{"compound": "hexagonal NiMg2", "space_group": "P6_222, No. 180", "method": "PBEsol", "lattice parameter along the a axis [Å]": 5.142, "unit cell dimension c [Å]": 13.07, "mass density [g/cm^3]": 3.571, "average nearest-neighbor distance [Å]": 2.617, "expt.": "a = 5.205, c = 13.236 Å, density 3.46 g/cm³ (NiMg2 type)"}
{"compound": "ScGe2SbSe5", "system": "isolated sheet, isotropic in-plane strain of +3%", "method": "PBEsol", "remark": "doubtful", "CBM depth below vacuum [eV]": 4.6}
{"compound": "PdNi3Si4 (palladium nickel silicide)", "space_group": "Pmc2_1, No. 26", "method": "PBEsol", "density of electronic states g(E) within roughly 0.4 eV on either side of the Fermi level [states/eV per atom]": 0.290}
{"compound": "GaIn2N3 (gallium indium nitride)", "space_group": "P-3m1, No. 164", "method": "PBE0@PBE", "calculated bandgap [eV]": 1.7}
{"compound": "Al4TeSe2S", "space_group": "P3m1, No. 156", "system": "sheared by +0.75% between the [1-100] and [0001] axes", "method": "PBE+D3", "calculated bandgap [eV]": 0.6}
{"compound": "Y8CoIn3", "space_group": "P63mc", "method": "PBE", "formation energy [eV per atom]": -0.4}
{"compound": "SnZnS2 (tin zinc sulfide)", "space_group": "P4/mmm, No. 123", "method": "LDA", "average Fermi velocity [10⁵ m/s]": 6.430}
{"compound": "Ni3Au3Sn2", "space_group": "Pmm2", "method": "PBEsol", "mass density [g/cm^3]": 13.38, "average nearest-neighbor distance [Å]": 2.664, "lattice parameter along the a axis [Å]": 4.373, "lattice constant b [Å]": 5.741, "unit cell dimension c [Å]": 4.964, "⟨d⟩ from the Au site to its 12 NNs [Å]": 2.831}
{"compound": "Si3GeSn2", "space_group": "Imm2, No. 44", "system": "biaxial ε∥ = -2%, (001) plane", "method": "GFN1-xTB (tight binding)", "V/N [Å³/atom]": 25}
{"compound": "Zr3P2S3", "space_group": "P-62m, No. 189", "method": "PBEsol", "lattice parameter along the a axis [Å]": 7.062, "unit cell dimension c [Å]": 3.543, "mass density [g/cm^3]": 4.686, "average nearest-neighbor distance [Å]": 2.553, "shortest Zr–X distance (X in the first shell) [Å]": 2.474, "longest center-to-vertex distance in the Zr coordination polyhedron [Å]": 2.790}
{"compound": "InAl5Sb6", "space_group": "C222", "system": "+2.4% uniaxial strain along [100]", "method": "HSE06@PBE", "calculated minimum direct band gap [eV]": 1.643}
{"compound": "Zr3VC2N2", "space_group": "R3m", "method": "PET-OMAD-S (machine-learned potential)", "softest optical mode frequency at q = 0 (negative if unstable) [cm^-1]": 124.2}
{"compound": "PtZrS2Se2", "system": "isolated sheet, uniaxial strain of +4.5% parallel to the shortest primitive vector, no Poisson relaxation", "method": "MS2", "remark": "doubtful", "IP [eV]": 6.1}
{"compound": "Cu2InScO4 (copper indium scandium oxide)", "space_group": "P-3m1, No. 164", "method": "MACE-MPA-0 (machine-learned potential)", "V/N [Å³/atom]": 14}
{"compound": "AlInN2", "space_group": "P4/nmm", "system": "on the lattice of ScInN2", "method": "HSE06", "calculated bandgap [eV]": 1.4, "expt.": "Al0.5In0.5N (alloy, wurtzite, P63mc): optical gap 2.56 eV (film, sputtered on sapphire, degenerate n-type 10^20-10^21 cm-3, Burstein-Moss shifted)"}
{"compound": "Mg2ZnO3 (magnesium zinc oxide)", "space_group": "I4/mmm, No. 139", "method": "PBE0@PBE", "calculated bandgap [eV]": 5.1}
{"compound": "intermetallic PdAuSn8", "space_group": "C222, No. 21", "method": "r2SCAN", "remark": "doubtful: it includes the strain energy of another functional's geometry", "formation energy [eV per atom]": -0.1}
{"compound": "cubic LaAlO3", "space_group": "Pm-3m", "system": "+1% biaxial strain in the (001) plane", "method": "PBE", "remark": "doubtful", "hole effective mass (harmonic mean over directions) [mₑ]": 0.919}
{"compound": "Ba3ZrTi2O9", "space_group": "P4mm", "system": "+2% biaxial strain in the (001) plane", "method": "PBEsol", "strain energy [meV per atom]": 9.303, "average in-plane stress (σxx + σyy)/2 (tensile > 0) [GPa]": 5.887}
{"compound": "TiVO4 (titanium vanadium oxide)", "space_group": "I-4m2, No. 119", "system": "biaxial ε∥ = +1.2%, (001) plane", "method": "PET-OMat-S (machine-learned potential)", "strain energy [meV per atom]": 2.769, "average in-plane stress (σxx + σyy)/2 (tensile > 0) [GPa]": 3.119}
{"compound": "yttrium monoantimonide", "space_group": "F-43m, No. 216", "method": "r2SCAN", "V/N [Å³/atom]": 42, "expt.": "YSb (Fm-3m): volume 29.28 Å³/atom (diffraction)"}
{"compound": "ReSTe", "space_group": "R3m, No. 160", "method": "PBE+D3(BJ)", "mass density [g/cm^3]": 9.533, "average nearest-neighbor distance [Å]": 2.501, "lattice parameter along the a axis [Å]": 3.230, "unit cell dimension c [Å]": 20.01, "⟨d⟩ from the Re site to its 6 NNs [Å]": 2.573}
{"compound": "caesium hexafluorobismuthate", "space_group": "R-3, No. 148", "system": "+1% (0001) biaxial strain, out-of-plane dimension fixed", "method": "PBE", "remark": "without LO-TO splitting", "highest Γ-point phonon frequency [cm^-1]": 510}
{"compound": "TaWMo2Se8", "space_group": "P3m1", "method": "LDA", "density of electronic states g(E) within roughly 0.4 eV on either side of the Fermi level [states/eV per atom]": 0.205}
{"compound": "intermetallic AlCu", "space_group": "P6_3/mmc, No. 194", "method": "PBEsol", "remark": "without LO-TO splitting", "highest Γ-point phonon frequency [cm^-1]": 310}
{"compound": "intermetallic Li2Ca4ZnCd", "space_group": "R-3m, No. 166", "method": "PET-MAD-S 1.6 (machine-learned potential)", "bulk elastic modulus [GPa]": 26}
{"compound": "AlB2-type hafnium diboride", "system": "-0.8% [0001] uniaxial strain", "method": "r2SCAN", "V/N [Å³/atom]": 10, "expt.": "unstrained HfB2 (P6/mmm): volume 9.90 Å³/atom (diffraction)"}
{"compound": "HfPtS4 (hafnium platinum sulfide)", "space_group": "P2/m, No. 10", "system": "biaxial ε∥ = -0.75%, (100) plane", "method": "r2SCAN+D3(BJ)", "me* [mₑ]": 0.44}
{"compound": "Ga2AlP3 (gallium aluminum phosphide)", "space_group": "P3m1, No. 156", "system": "+1% [0001] uniaxial strain", "method": "LDA", "V/N [Å³/atom]": 20}
{"compound": "InAlP2", "space_group": "Cm", "method": "PW91", "remark": "doubtful: it includes the strain energy of another functional's geometry", "formation energy [eV per atom]": -0.4}
{"compound": "RuCo3Si4 (ruthenium cobalt silicide)", "space_group": "R3, No. 146", "method": "PBEsol", "density of electronic states g(E) within roughly 0.2 eV on either side of the Fermi level [states/eV per atom]": 0.604, "degree of spin polarisation around EF [%]": -36.75, "largest on-site spin moment [Bohr magnetons]": 0.249}
{"compound": "Zn2ZrTiO6 (zinc zirconium titanium oxide)", "space_group": "C2/m, No. 12", "system": "biaxial ε∥ = -1%, (001) plane", "method": "HSEsol", "calculated minimum direct band gap [eV]": 4.056}